Within MACE-MPA-0 (machine-learned potential), Nb₂LaKO₆ (P4/mmm) is found to have an elastic constant C44 of 46.55 GPa, a Poisson's ratio (Hill average) of 0.335, a longitudinal speed of sound in a polycrystal of 6.819 km/s, a transverse speed of sound in a polycrystal of 3.397 km/s and an elastic Debye temperature of 476.8 K.

ordered W₀.₇₅Mo₀.₂₅SSe (Pmm2) (-2% equibiaxial strain in (010)) was studied in PBE+D3(BJ), where its volume equals 18.0 Å³/atom.

ordered Ga₀.₅Al₀.₅N (Pmc2₁) was studied in DFT (PBEsol), where its density equals 4.745 g/cm³, its mean distance to the nearest neighbour equals 1.905 Å, its lattice constant a equals 3.148 Å, its lattice constant b equals 5.441 Å, its lattice constant c equals 5.097 Å and its mean distance from the Ga site to its 4 nearest neighbours equals 1.949 Å.

Within GFN1-xTB (tight binding), In5P3As2 (Cm) (+1.2% uniaxial strain along [010]) is found to have a volume of 27.2 Å³/atom.

4H-germanium (8 GPa) was studied in rSCAN, where its volume equals 20.9 Å³/atom. In the lab, Ge (Fd-3m) at ambient pressure shows a volume of 22.63 Å³/atom (298 K, diffraction).

Within MACE-MPA-0 (machine-learned potential), ordered Al₀.₅In₀.₅GaO₃ (R3) is found to have a bulk modulus of 186 GPa.

Within PBE+U, NaMnSn2F11 (C2/m) is found to have a magnetic moment of 0.33 μB/atom.

FeCoB (Fmmm) was studied in DFT (PBE), where its density of states within about 0.2 eV of the Fermi level equals 0.692 states/eV per atom, its spin polarisation near the Fermi level equals -23.34 % and its largest spin moment on one atom equals 1.983 μB.